Simulation summary

Q: What does GGA-PBEsol give for In5Ga3As8 (space group C2/m)?
A: The volume is 21.1 Å³/atom.

Task: estimate the HSE result for CsSr2BiO5 (space group Immm, No. 71).
Answer: volume 17.6 Å³/atom

Task: estimate the PET-OMat-S (machine-learned potential) result for Mo3Fe (space group Pm-3n, No. 223).
Answer: volume 14.6 Å³/atom

Task: estimate the r²SCAN result for Sc5Au3 (space group P4/mmm).
Answer: volume 21.1 Å³/atom

Task: estimate the GGA-PBEsol result for MnNi3Ga2 (space group P-3m1, No. 164) (spins parallel).
Answer: volume 11.7 Å³/atom

Task: estimate the rVV10 result for C18H12N4 (space group P-1) (+3% biaxial strain in the (001) plane).
Answer: volume 10.8 Å³/atom
Experimentally, unstrained C18H12N4 (P-1) has a volume of 11.19 Å³/atom (295 K, diffraction).

Q: What does r²SCAN+D3(BJ) give for Nb2Se5 (space group Pmmn)?
A: The volume is 31.9 Å³/atom.

Q: What does r²SCAN give for Pb3SiO (space group Pm-3m, No. 221)?
A: The volume is 24.5 Å³/atom.

Task: estimate the r²SCAN result for HfNb6C2N5 (space group Imm2, No. 44) (at 8 GPa).
Answer: volume 10.8 Å³/atom

Task: estimate the r²SCAN result for Zr2PdNiSi4 (space group Pm, No. 6).
Answer: volume 15.8 Å³/atom

Task: estimate the GGA-PBEsol result for SnPb5S3Te3 (space group Cm).
Answer: volume 29.2 Å³/atom

Q: What does GGA-PBEsol give for Ga7NP3As3 (space group R3m, No. 160)?
A: The volume is 19.9 Å³/atom.